According to PBEsol, EuAu5 (P6/mmm, hexagonal) has a magnetic moment of 1.16 μB/atom. Experiment gives EuAu5 (P6/mmm) a net moment of 1.17 μB/atom (at 2 K, by magnetisation measurements, on a single crystal).
According to vdW-DF-C09, the L12 Ni3Fe (111) surface (thickness t = 8.1 Å) has a magnetic moment of 1.17 μB/atom.
According to PBEsol, FeNiF4 (Cmmm, orthorhombic) has a magnetic moment of 1.00 μB/atom.
According to PBEsol, a (110) film of Co2Pd (thickness ≈ 7 Å, indexed as {100} in the underlying cubic cell, Ir substituted for the outermost Pd) has a magnetic moment of 1.38 μB/atom.
According to PBE, Co2Ni2HfZrSi4 (C222, orthorhombic) has a magnetic moment of 0.12 μB/atom.
At the WC level, the (100) surface of CoCu4 (C2/m) (7.3 Å film) shows a magnetic moment of 0.31 μB/atom.
At the vdW-DF-cx level, a (10-10) film of FeSi (thickness ≈ 7 Å, Pb substituted for the outermost Si) shows a magnetic moment of 0.59 μB/atom.
According to PBE, the (11-20) surface of CoAl (R-3m) (5.4 Å film) has a magnetic moment of 0.38 μB/atom.